Rb3ClBr2 (P-3m1) | LDA | computed direct band gap: 4.395 eV
tetragonal MnCoAl (#129) | PBEsol | lowest zone-center optical phonon frequency (negative if imaginary): 153.7 cm-1
R-Nb2O5 (#12), +5.4% [010]/[001] shear strain | HSE06 | computed direct band gap: 4.402 eV; vs lab value: unstrained Nb2O5 (orthorhombic T-phase, Pbam): band gap 3.42 eV (powder, UV-vis spectroscopy)
HfZrSe2Te2 (C2/m), -1.6% biaxial strain in the (100) plane | rVV10 | computed bandgap energy: 0.00 eV